formula; symmetry; lab value; method; result
barium metavanadate (BaV2O6); C2/m; BaV2O6 (C222): bulk modulus = 50 GPa (powder X-ray diffraction in a diamond anvil cell below 4 GPa); r2SCAN; "calculated direct-gap volume deformation potential a_V -0.27 eV; B 7.6 GPa"
CrGe2F6; C2/c; -; r2SCAN+U+rVV10; "calculated direct-gap volume deformation potential a_V -4.34 eV; volume dependence of the magnetic moment, ∂ln m/∂ln V -0.03; B 9.5 GPa"